Computed values

According to HSE12s, Cs8Al8AsTe15 (space group P1) has a theoretical widest gap in the density of states around E_F of 1.554 eV, a theoretical E_gap (HOMO-LUMO) of 1.380 eV and a maximum atom-resolved spin moment of 0.419 μ_B.
According to DD-r2SCANH, a neutral Ag-on-K antisite in KAgC2 (space group P4/mmm) (32-atom cell) has a theoretical widest gap in the density of states around E_F of 3.845 eV and a theoretical E_gap (HOMO-LUMO) of 3.845 eV.
At the HSE06 level, a Cl substitutional on O (Cl_O) (site 3 of 4) in LiSb3O8 (space group P21/c) (doped with 3.12% chlorine) shows a theoretical widest gap in the density of states around E_F of 2.429 eV and a theoretical E_gap (HOMO-LUMO) of 0.000 eV.
In experiments on undoped Sr2SnO4 (Cmce), the optical gap is 4.6 eV (roughly, at an unstated temperature, by optical absorption). At the HSE06 level, a S substitutional on O (S_O) (4-fold site) in strontium orthostannate (space group Cmce) (1 in every 16 substituted) shows a theoretical widest gap in the density of states around E_F of 3.589 eV and a theoretical E_gap (HOMO-LUMO) of 3.589 eV.
According to M05-2X, a neutral Se-on-Pb antisite (site 4 of 4) in Pb8S5Se3 (space group P-1) (32-atom cell) has a theoretical widest gap in the density of states around E_F of 2.826 eV and a theoretical E_gap (HOMO-LUMO) of 2.826 eV.
According to HSE06, K2Li2PbO4 (space group C2/m) has a theoretical widest gap in the density of states around E_F of 3.021 eV and a theoretical E_gap (HOMO-LUMO) of 3.021 eV.
In the lab, ZrSSe (P-3m1) shows a band gap of 1.46 eV (single crystal, n-type, approximate). According to HSE06+D3(BJ), a Ta substitutional on Zr (Ta_Zr) (next to 4 S and 2 Se) in ZrSSe (space group Pm) (1 in every 8 substituted) has a theoretical widest gap in the density of states around E_F of 0.564 eV and a theoretical E_gap (HOMO-LUMO) of 0.000 eV.
According to HSE06, a Te substitutional on P (Te_P) in AgIn3P2Se2 (space group P-4m2) (1 in every 8 substituted) has a theoretical widest gap in the density of states around E_F of 0.654 eV and a theoretical E_gap (HOMO-LUMO) of 0.000 eV.